Q: What does r2SCAN give for Al7P2As5 in R3m?
A: The volume per atom is 22 Å³ per atom.

Task: estimate the PBEsol result for Ga5In3Sb8 in P3m1.
Answer: volume per atom 31 Å³ per atom

Q: What does HSEsol give for Pd2YMg in P4/mmm?
A: The volume per atom is 18 Å³ per atom.

Q: What does PBEsol give for Ba3PCl3 in Pm-3m?
A: The volume per atom is 36 Å³ per atom.

Q: What does PBEsol give for L12 Rh3V (+1.5% uniaxial strain parallel to [111])?
A: The volume per atom is 13 Å³ per atom.
Experimentally, unstrained Rh3V (Pm-3m) has a volume of 13.66 Å³/atom (diffraction).

Q: What does r2SCAN give for PbSnGe3Si3 in Pm?
A: The volume per atom is 25 Å³ per atom.

Q: What does PBEsol give for Zn4ZrY in F-43m?
A: The volume per atom is 17 Å³ per atom.

Task: estimate the mBEEF result for SiGeS2Se2 in P1.
Answer: volume per atom 26 Å³ per atom